First-principles data

formula; space group; system; functional; result; experiment
NbNi4Ga; C2/m; +2% biaxial strain in the (010) plane; PBEsol; "D(E) averaged from about 0.2 eV below to about 0.2 eV above EF 0.745 states/eV per atom; E(ε) − E(0) 4.736 meV per atom; mean in-plane stress (negative in compression) 2.738 GPa"; -
Ag4IrCu; I422; on the lattice of Mg4IrCu; BEEF-vdW; "D(E) averaged from about 0.2 eV below to about 0.2 eV above EF 0.454 states/eV per atom; polarization-averaged intraband plasma energy 3.439 eV; ħω_p,ab 3.347 eV; bare c-axis plasma frequency ωp,c 3.615 eV; ρ0λ averaged over transport directions 21.50 10⁻¹⁶ Ω m²; basal-plane ρλ 22.92 10⁻¹⁶ Ω m²"; -
Pb₃Ge₅; R3m; -; PBEsol; D(E) averaged from about 0.2 eV below to about 0.2 eV above EF 0.372 states/eV per atom; -
iridium; -; (111) plane strained biaxially by -1.6%; r²SCAN; "D(E) averaged from about 0.2 eV below to about 0.2 eV above EF 0.856 states/eV per atom; Fermi-surface average of vF 8.279 10⁵ m/s; polarization-averaged intraband plasma energy 11.05 eV; ħω_p,ab 11.04 eV; bare c-axis plasma frequency ωp,c 11.08 eV; ρ0λ averaged over transport directions 3.667 10⁻¹⁶ Ω m²"; Ir (Fm-3m): product of resistivity and mean free path 3.8 10⁻¹⁶ Ω m² (film, 295 K, by Fuchs' model, Fuchs-Sondheimer fit of resistivity against thickness)